Computed values

1. lead metagermanate in Cm: LDA V/N 14.3 Å³ per atom; vs expt.: PbGeO3 (R-3): volume = 17.08 Å³/atom (293 K, diffraction)
2. triniobium tin in Pm3̄m, 6 GPa: PET-MAD-S 1.6 (machine-learned potential) V/N 18.1 Å³ per atom; vs expt.: Nb3Sn (Pm-3n) at ambient pressure: volume = 18.42 Å³/atom (diffraction)
3. WAl₄C₅ in R3̄m: PBEsol V/N 9.7 Å³ per atom
4. NaTlSb2Se4 in C2/m: PBEsol V/N 26.5 Å³ per atom
5. erniggliite (Tl₂As₂SnS₆), uniaxial strain ∥ [0001]: +1%: PBE V/N 27.2 Å³ per atom; vs expt.: unstrained Tl2As2SnS6 (P-3): volume = 25.17 Å³/atom (diffraction)
6. Al₆W₂Nb in C222: PBEsol V/N 15.6 Å³ per atom
7. Pt₃Co₆TaTi₂ in Pmm2: PET-OMat-S (machine-learned potential) V/N 13.0 Å³ per atom
8. Ge₂TiSnO₆ in I4mm, 6 GPa: RPBE V/N 13.4 Å³ per atom
9. CdPbSSe in Pmm2: WC V/N 25.5 Å³ per atom
10. Ti₂Zr in P6/mmm, ε_biax = +1.5% in the (0001) plane: SevenNet-0 (machine-learned potential) V/N 19.6 Å³ per atom
11. NiPtFe₆ in P4/mmm, uniaxial strain ∥ [110]: +0.75%: PBEsol V/N 11.8 Å³ per atom
12. Fe5NiO8 in R-3m: PET-OMat-S (machine-learned potential) (remark: not the ground state) V/N 11.0 Å³ per atom
13. AlB2-type NbB2 in P6/mmm, -2.4% biaxial strain in the (0001) plane: optB88-vdW V/N 9.2 Å³ per atom
14. GeSi6C7 in R3m, -0.5% uniaxial strain along [11-20]: PET-OMAD-S (machine-learned potential) V/N 10.5 Å³ per atom
15. AgAsO3 in R3m: SevenNet-l3i5 (machine-learned potential) V/N 15.9 Å³ per atom; vs expt.: AgAsO3 (Pca21): volume = 13.57 Å³/atom (diffraction)
16. Ti₂ZrN₃ in I4/mmm, ε_biax = +2% in the (001) plane: PBE V/N 10.9 Å³ per atom
17. NbWSe4 in P-6m2, -1.2% biaxial strain in the (0001) plane: GFN1-xTB (tight binding) V/N 18.0 Å³ per atom
18. germanium diselenide in Fdd2, ε_biax = +1.5% in the (001) plane: SevenNet-0 (machine-learned potential) (remark: doubtful: it relaxed to a cell whose proportions differ from the given one's by over 8%) V/N 36.2 Å³ per atom
19. Al₉HfTaTi in Fmm2: PBE V/N 16.4 Å³ per atom
20. WVO₅ in I4mm, 1.5 GPa: PBEsol V/N 16.3 Å³ per atom
21. Nb₂Co₂SrO₉ in Cmc2₁: PBE+U V/N 13.2 Å³ per atom
22. AgK₅Se₃ in P6̄2m: PW91 V/N 37.2 Å³ per atom
23. Ni₃La₇ in P6₃mc: r2SCAN V/N 28.4 Å³ per atom; vs expt.: volume = 28.83 Å³/atom (diffraction)
24. Cd₃Ni₃Te₄ in Pm, ε_biax = -1.6% in the (010) plane: PBEsol V/N 21.7 Å³ per atom
25. Ta3Ru2 in P4/mmm, at 3 GPa: SevenNet-l3i5 (machine-learned potential) V/N 16.3 Å³ per atom
26. Mn2CuAl in Pmmm: PBEsol V/N 12.4 Å³ per atom
27. MoW₂O₉ in Cmmm, uniaxial strain ∥ [010]: -1.5%: PET-OMAD-S (machine-learned potential) V/N 14.8 Å³ per atom
28. Cd₄S₂SeTe in P3m1: Stillinger-Weber (force field) V/N 27.6 Å³ per atom
29. rock-salt hafnium mononitride in Fm3̄m: optB88-vdW V/N 11.6 Å³ per atom; vs expt.: volume = 11.53 Å³/atom (diffraction)
30. GaZn₃N in Pm3̄m: r2SCAN+SOC V/N 14.1 Å³ per atom
31. Pd2Au in Cmcm, at 8 GPa: EAM (force field) V/N 14.8 Å³ per atom
32. CaCdZn2O4 in Amm2, +3% biaxial strain in the (010) plane: vdW-DF-C09 V/N 14.8 Å³ per atom